Computed values

1. SnSi6Ge7 in C2, +1% biaxial strain in the (100) plane: DFT (PBE) calculated Eg 0.4 eV
2. NaNbO3 in Pna21, +3% biaxial strain in the (001) plane, other dimensions held: DFT-LDA E(ε) − E(0) 15.82 meV atom⁻¹, half-trace of the in-plane stress tensor (compression negative) 7.052 GPa
3. LiAg7 in Fm-3m, on the lattice of LiPt7: DFT-LDA mean nearest-neighbor separation 2.723 Å, mean bond length between the Ag site and its 12 nearest neighbours 2.723 Å
4. MgMnSe2 in P-4m2, at 1.5 GPa: r2SCAN meta-GGA calculated Eg 2.9 eV
5. PtPd2Ni5Si8 in Pm, -4.5% biaxial strain in the (100) plane, other dimensions held: DFT (PBEsol) calculated Eg 0.0 eV
6. Ca2ZrTiO6 in P4mm: SevenNet-0 (machine-learned potential) average volume per atom 14 Å3/atom
7. Ba2TiPbO6 in Fm-3m, -3.6% biaxial strain in the (001) plane: HSE06 hybrid DFT calculated direct band gap 3.569 eV
8. Rb2AuCuO4 in Amm2: LDA+U (remark: without LO-TO splitting) ω_max(Γ) 649 cm-1
9. CaSrNF in R3m, +1% biaxial strain in the (0001) plane, other dimensions held: HSE06@PBE calculated Eg 2.9 eV
10. Mo4SSeTe6 in Pm, +1% uniaxial strain along [010]: GLLB-SC calculated direct band gap 0.770 eV
11. CrBi2S2Te2, 2D sheet, +1.5% biaxial strain in its plane: DFT (PBE) DOS within ~0.2 eV of EF 0.555 states/eV per atom, spin polarization around the Fermi energy 99.87 %, maximum local spin moment 3.593 μ_B, E(ε) − E(0) 2.652 meV atom⁻¹, mean in-plane stress (σxx + σyy)/2 (negative in compression) 1.441 N/m
12. TaNbTiN3 in P-6: DFT (PBEsol) calculated Eg 0.0 eV
13. YSc2AlN4 in P2: DFT (PBE) average volume per atom 12 Å3/atom
14. HfZr4CN4 in Imm2: PET-MAD-S 1.6 (machine-learned potential) ΔHf -1.8 eV atom⁻¹
15. Mn3Fe3Sn2 in P-6m2, -1.5% biaxial strain in the (0001) plane: r2SCAN meta-GGA net magnetization 2.0 Bohr magnetons per atom
16. ordered ZrS1.5Te0.5 in P3m1, on the lattice of Sn2S3Te: vdW-DF-C09 (remark: doubtful) DOS within ~0.2 eV of EF 0.157 states/eV per atom
17. Na6GeO in P-6m2: r2SCAN meta-GGA calculated Eg 0.0 eV
18. Si3TiO8 in P-43m: DFT (PBEsol) directionally averaged hole effective mass (harmonic mean) 2.378 m₀
19. Cd2Bi in P6/mmm: DFT-LDA (remark: doubtful) DOS within ~0.2 eV of EF 0.556 states/eV per atom, ⟨vF⟩ 8.311 10⁵ m/s
20. Li3SbS4 in P-43m: MACE-MPA-0+D3(BJ) (machine-learned potential) GH 7.44 GPa, E_VRH 17.79 GPa, C11 26.79 GPa, C12 1.19 GPa, C44 5.09 GPa, isotropic Poisson ratio (VRH) 0.195
21. TaV3O8 in Amm2, +1% uniaxial strain along [010], other dimensions held: r2SCAN meta-GGA net magnetization 0.3 Bohr magnetons per atom
22. fluorite SiO2: BKS (force field) (remark: doubtful) energy per atom referenced to the Pna21 structure 733.9 meV atom⁻¹
23. Zr2S2SeTe in P3m1: PBE+D3(BJ) average volume per atom 24 Å3/atom
24. W2MoReTe8 in Pm, +0.8% uniaxial strain along [100]: PBE+D3(BJ) average volume per atom 25 Å3/atom
25. ordered Mg0.5Zn0.5O in Pm, +2% biaxial strain in the (010) plane: LAK calculated direct band gap 2.202 eV; vs observed: Mg0.5Zn0.5O (alloy, P63mc): band gap = 4.5 eV (film)
26. CoNiO4, 2D sheet, +2% uniaxial strain along a shortest lattice vector, other dimensions held: DFT (PBEsol) mean nearest-neighbor separation 1.857 Å, geometric thickness (center to center of the outermost atoms) 1.830 Å, shortest Ni–neighbor distance in the first coordination shell 1.861 Å, longest Ni bond length in the first coordination shell 1.872 Å
27. ordered Si0.5Sn0.5 in R3m, -2% biaxial strain in the (0001) plane: DFT (PBEsol) average volume per atom 26 Å3/atom
28. 1T''-NbTe2, -0.8% biaxial strain in the (001) plane: optB88-vdW average volume per atom 28 Å3/atom; vs observed: unstrained NbTe2 (C2/m): volume = 26.20 Å³/atom (diffraction)
29. BaSb2O6 in P-31m, -1.2% biaxial strain in the (0001) plane: r2SCAN meta-GGA average volume per atom 16 Å3/atom; vs observed: unstrained BaSb2O6 (P-31m): volume = 15.59 Å³/atom (294 K, diffraction)
30. ScBN2 in P-6m2: rev-vdW-DF2 average volume per atom 11 Å3/atom
31. TiSnSi2O8 in Immm: DFT (PBEsol) (remark: doubtful) CBM effective mass 1.93 m₀
32. WHfSe2Te2 in P-6m2, +2% uniaxial strain along [11-20]: r2SCAN+D3(BJ) c-axis lattice parameter 13.70 Å, volumetric mass density 8.605 g/cc, mean nearest-neighbor separation 2.691 Å, shortest Se–neighbor distance in the first coordination shell 2.572 Å, longest Se bond length in the first coordination shell 2.601 Å, mean lateral strain ε_lat -0.720 %